Computed values

Calculations on HfSe2S (space group P21/m) with an optimally tuned hybrid with spin-orbit coupling yield a calculated band gap of 1.2 eV.
With r²SCAN, we obtain for the (0 0 1) face of triclinic Cu$_3$(AsO$_4$)$_2$ (space group P$\bar{1}$) an adsorption energy of H by r2SCAN of -1.08 eV.
Calculations on the (211) surface of PaOs (space group Pm-3m) with r²SCAN yield a work function of 3.2 eV.
Calculations on ScZn2 (space group P63/mmc) with r²SCAN yield an energy of formation of -0.4 eV per atom.
Calculations on triclinic Fe(N$_2$H$_5$)$_2$(SO$_4$)$_2$ (space group P$\bar{1}$) with r²SCAN+rVV10 yield a largest atomic moment of 3.44 μB, a magnetisation of 0.00 T and a lead of parallel spins over the best other order of -5 meV per magnetic atom.
Calculations on triclinic Sc$_4$Ti$_3$O$_{12}$ (space group P$\bar{1}$) (gap: HSE06, wavelength: 589, thickness: 500) with r²SCAN with independent particles and HSE06's gap, at long wavelengths yield a long-wave refractive index by independent particles of 2.19 and a long-wave birefringence by independent particles of 0.073.
Calculations on orthorhombic LaFe$_3$Al$_2$ (space group Cmmm) with r²SCAN yield a root-mean-square Fermi velocity of 3.96 10⁵ m/s, a plasma frequency along a of 3.89 eV, a plasma frequency along b of 3.91 eV and a plasma frequency along c of 4.35 eV.
With HSE06, we obtain for monoclinic CaMnGe$_2$O$_6$ (space group C2/c) a calculated band gap of 2.8 eV. In the lab, it shows a band gap of 3.44 eV (powder, diffuse reflectance).
Calculations on Ruddlesden-Popper Ba2ZrO4 (space group I4/mmm) with an optimally tuned hybrid with spin-orbit coupling yield a calculated band gap of 5.2 eV.
With HSE06, we obtain for orthorhombic KNbWO$_6$ (space group Ima2) a calculated band gap of 4.7 eV.
With r²SCAN, we obtain for an isolated V solute atom in monoclinic Ti$_5$N$_2$ (space group C2/c) a heat of solution of V of 0.38 eV, a heat of solution of V at saturation of 0.40 eV and a change of volume by one atom of V of -3.0 Å³.
Calculations on orthorhombic YTa$_2$N$_4$ (space group Pnma) with r²SCAN yield a calculated band gap of 0.0 eV.
With r²SCAN+rVV10, we obtain for monoclinic In$_{15}$MoSe$_{16}$S$_8$ (space group Cm) a shear modulus of 7 GPa and a Young's modulus of 19 GPa.
Calculations on rhombohedral DySbTe$_3$ (space group R3m) with rev-vdW-DF2 yield a density of 6.69 g/cm³ and an energy above competing phases of 34 meV/atom.
With r²SCAN, we obtain for Zr2AlN (space group P63/mmc) a shear modulus of 104 GPa and a Young's modulus of 254 GPa.
Calculations on Yb$_2$MgS$_4$ thiospinel with r²SCAN+rVV10 yield an energy of formation of -1.9 eV per atom.
Calculations on NASICON-type TlTi$_2$(PO$_4$)$_3$ with HSE06 yield a net moment of 0.0 μB per atom.
Calculations on the (0 1 1) face of orthorhombic Ta$_3$Nb$_2$Ru (space group Imma) with r²SCAN yield a work function of 4.0 eV.
With r²SCAN, we obtain for the (1 1 0) face of orthorhombic Sr$_2$Sb$_2$O$_7$ (space group Imma) a surface energy of 1.2 J/m².
Calculations on monoclinic Li$_2$BeSiO$_4$ (space group Pc) with HISS yield a calculated band gap by HISS of 9.17 eV and a calculated excess of the least direct gap over the band gap by HISS of 0.29 eV.
Calculations on monoclinic TbSb$_3$Te$_6$ (space group P2$_1$/m) with r²SCAN+rVV10 yield a volume of 33 Å³ per atom.
Calculations on the (1 0 1) face of tetragonal Ag$_2$HgSiS$_4$ (space group I$\bar{4}$2m) with r²SCAN yield a surface energy of 0.3 J/m².
Calculations on rhombohedral HgCdSeS (space group R3m) (start: HSE06) with G0W0@HSE06 with spin-orbit coupling yield a calculated band gap of 0.9 eV.
With the study of adsorption in HSE06 (starting from r²SCAN's structures), we obtain for the (0001) surface of Zr5C4 (space group R-3m) an adsorption energy of H by HSE06 of -1.30 eV, an adsorption energy of Cl by HSE06 of -2.99 eV and an adsorption energy of H less that of Cl by HSE06 of 1.69 eV.
With r²SCAN+rVV10, we obtain for thiourea (CH$_4$N$_2$S) (space group Pnma) an energy of formation of -0.3 eV per atom. Measurements on it find a formation enthalpy of -89.07 kJ/mol (compiled from the NIST WebBook).
With r²SCAN, we obtain for the (0 0 1) face of tetragonal FeCuAl (space group P4/nmm) a surface energy of 1.8 J/m².
Calculations on the (1 0 3) face of tetragonal Ba$_{11}$Sr$_4$PdO$_{16}$ (space group I4/mmm) with r²SCAN (remark: may be polar) yield a surface energy of 0.5 J/m².
With r²SCAN+rVV10, we obtain for orthorhombic Sr$_2$ZnAsP (space group Pmmn) a net moment of 0.0 μB per atom.
With HSE06, we obtain for monoclinic Ag$_2$MgSiO$_4$ (space group Pc) (remark: the crystal is unstable) an energy to give off O2 of 0.15 eV per molecule.
Calculations on the (0 1 0) face of orthorhombic TiNbOs (space group Cmcm) with r²SCAN yield a surface energy of 2.9 J/m².
Calculations on monoclinic LiSbBr$_4$ (space group P2/m) with HSE06 yield a calculated band gap of 2.4 eV.
With r²SCAN, we obtain for the (1 0 1) face of rutile TaO$_2$ a work function of 3.4 eV.